Computed values

[GGA-PBE] lithium niobite (space group P6_3/mmc), -1.2% uniaxial strain parallel to [0001]: atomic volume = 9.8 A^3/atom [measured: unstrained LiNbO2 (P63/mmc): volume 9.66 Å³/atom (diffraction)]
[GGA-PBE] cesium tungsten selenide (CsW2Se6) (space group Fd-3m): lattice parameter a = 13.28 Å, density = 5.532 g cm⁻³, mean distance to the closest neighbouring atom = 2.685 Å
[GGA-PBEsol] Ti3Nb2Al3 intermetallic (space group P6_3/mcm), biaxial ε∥ = +0.75%, (10-10) plane: mean density of states in a window of roughly ±0.4 eV centred on EF = 0.882 states/eV per atom, E_strained − E_unstrained = 0.442 meV per atom, average in-plane stress (tensile positive) = 1.098 GPa
[GGA-PBE] ReSeTe, 2D sheet: work function Φ = 4.10 eV
[PET-OMat-S (machine-learned potential)] CGe8Sn3 (space group Pm): formation energy per atom = 0.24 eV atom⁻¹
[LDA] LiBS2 (space group P3m1), +2% uniaxial strain along [0001]: electron effective mass = 0.39 m0
[PW91] NbMoCo10 intermetallic (space group R-3): total magnetic moment per atom = 0.80 μB per atom
[PBE+D3(BJ)] Mo4S7Se (space group P3m1), biaxial ε∥ = -1.5%, (0001) plane: E_strained − E_unstrained = 7.344 meV per atom, average in-plane stress (tensile positive) = -4.360 GPa
[r2SCAN+rVV10] CGe5Pb2Si4 (space group P3m1), at 3 GPa: lattice parameter a = 3.396 Å, unit cell dimension c = 24.61 Å, density = 6.094 g cm⁻³, mean distance to the closest neighbouring atom = 2.352 Å, shortest center-to-vertex distance in the Pb coordination polyhedron = 2.448 Å, longest Pb bond length in the first coordination shell = 3.396 Å
[r²SCAN] lanthanum manganese bismuth oxide (LaMnBiO) (space group P4/nmm), at 4 GPa: electron effective mass = 2.90 m0
[r2SCAN+rVV10] In4SSb2Te8 (space group C2/m): formation energy per atom = -0.34 eV atom⁻¹
[GGA-PBE] LaCoCu12 intermetallic (space group Fm-3c): highest spin magnetic moment among all atomic sites = 0.940 Bohr magnetons
[r²SCAN] AlAsIn2Sb2 (space group P3m1), biaxial ε∥ = +3%, (0001) plane (remark: without LO-TO splitting): highest optical phonon frequency at Γ = 312 cm⁻¹
[GGA-PBE] indium aluminum arsenide (In2AlAs3) (space group P-3m1): mean density of states in a window of roughly ±0.4 eV centred on EF = 0.446 states/eV per atom
[r²SCAN] Ba2LaSbO6 (space group R-3), -2% biaxial strain in the (0001) plane: atomic volume = 15.9 A^3/atom
[GGA-PBEsol] potassium silver telluride (KAgTe) (space group P4/nmm), +1.5% uniaxial strain parallel to [100]: calculated minimum direct band gap = 0.712 eV